DFT results

Calculations on Bi2Si2O7 in C2/m (-0.5% biaxial strain in the (001) plane) with evGW0@r²SCAN yield a calculated Eg of 4.07 eV.
Calculations on NbCuNi in Pma2, orthorhombic with HSE06 yield a calculated Eg of 0.00 eV.
Calculations on Pd4Cu3Ge in I4/mmm, tetragonal (+1.2% biaxial strain in the (001) plane) with r²SCAN-L yield a DOS within ~0.2 eV of EF of 0.322 states/eV per atom.
Calculations on C3S8 in P-1, triclinic (at 2 GPa) with optB88-vdW yield a V/N of 18.6 A^3/atom. In the lab, C3S8 (P-1) at ambient pressure shows a volume of 20.98 Å³/atom (diffraction).